DFT results

Q: What does MACE-MPA-0 (machine-learned potential) give for Ru4CuAl5 [P-6m2]?
A: The volume is 13.9 A^3/atom.

Q: What does r²SCAN give for BeNaAgSiSe4 [I-4] (-2.4% uniaxial strain along [110])?
A: The volume is 22.9 A^3/atom.

Q: What does PET-OMat-S (machine-learned potential) give for rhombohedral Nb2InC [R3m, No. 160]?
A: The volume is 16.0 A^3/atom.

Q: What does PET-OMat-S (machine-learned potential) give for monoclinic Ta3NbPt [Cm, No. 8]?
A: The volume is 17.6 A^3/atom.

Task: estimate the SevenNet-0 (machine-learned potential) result for columbite TiO2 (under uniaxial strain of -1.2% in the [010] direction).
Answer: volume 10.5 A^3/atom
Experimentally, unstrained TiO2 (P42/mnm) has a volume of 10.41 Å³/atom (diffraction).

Q: What does GGA-PBEsol give for SrCaAu2Zn [Imm2] (-1% uniaxial strain along [001])?
A: The volume is 23.6 A^3/atom.

Task: estimate the LDA result for SiH3Br [Pmn21].
Answer: volume 14.5 A^3/atom

Task: estimate the GGA-PBEsol result for trigonal SrGaP [P3m1, No. 156].
Answer: volume 23.7 A^3/atom

Task: estimate the GGA-PBEsol result for AgCu2AsTe4 [I-42m] (+1.6% biaxial strain in the (001) plane).
Answer: volume 27.5 A^3/atom

Task: estimate the LDA result for ZrCdCu [P-6m2].
Answer: volume 16.7 A^3/atom

Task: estimate the r²SCAN+SOC result for orthorhombic TiNbCN [Pmm2, No. 25].
Answer: volume 10.8 A^3/atom

Q: What does LDA give for KAlO2 [P63/mmc]?
A: The volume is 10.7 A^3/atom.
As measured, KAlO2 (Pbca) has a volume of 14.35 Å³/atom (diffraction).